| Formula | Symmetry | Case | experiment | Functional | V/N [Å³/atom] |
|---|---|---|---|---|---|
| S1 Te2 Y2 | R-3m | - | - | DFT (LDA) | 28 |
| KRbInAgCl6 | F-43m | - | - | DFT-PBEsol | 27 |
| Bi2 O9 Sr1 Ta2 | I4/mmm | -1% biaxial strain in the (001) plane | unstrained Bi2 O9 Sr1 Ta2 (I4/mmm): volume 13.85 Å³/atom (diffraction) | PET-OMAD-S (machine-learned potential) | 13 |
| Bi1 Na1 S2 | R-3m | - | - | DFT-PBE | 24 |
| Al1 Au3 Ge1 La1 | P2/m | - | - | DFT-PBE | 21 |
| Pt2GeSi | P21/m | - | - | MACE-MPA-0 (machine-learned potential) | 16 |
| Al1 N2 W1 | Imm2 | - | - | DFT-PBE | 10 |
| ordered Zr0.5Hf0.5O2 | I-4m2 | - | - | DFT (LDA) | 14 |
| m-Ni4B3 | - | -3% biaxial strain in the (100) plane | unstrained Ni4B3 (C2/c): volume 8.52 Å³/atom (diffraction) | DFT-PBE | 8 |
| Co1 Cu2 Ni1 | P4mm | -3.6% biaxial strain in the (001) plane | - | PET-OMat-S (machine-learned potential) | 11 |
| mitrofanovite Pt3Te4 | - | +1% biaxial strain in the (0001) plane | unstrained Pt3Te4 (R-3m): volume 23.21 Å³/atom (diffraction) | PBE+D3(BJ) | 23 |
| SrH4O3 | Pmc21 | +0.8% biaxial strain in the (100) plane | - | PET-OMat-S+D3(BJ) (machine-learned potential) | 9 |
| zinc-blende CdTe | F-43m | -0.8% uniaxial strain along [001] | unstrained CdTe (F-43m): volume 34.01 Å³/atom (diffraction) | PW91 | 36 |
| Nb2 Ni1 Si8 Ti5 | Pm | +2% biaxial strain in the (001) plane | - | PET-OMat-S (machine-learned potential) | 15 |
| L12 MnNi3 | - | -1% uniaxial strain along [111] | unstrained MnNi3 (Pm-3m): volume 11.60 Å³/atom (diffraction) | MACE-MPA-0 (machine-learned potential) | 11 |
| B2 RuTa | Pm-3m | - | volume 16.19 Å³/atom (diffraction) | optB88-vdW | 16 |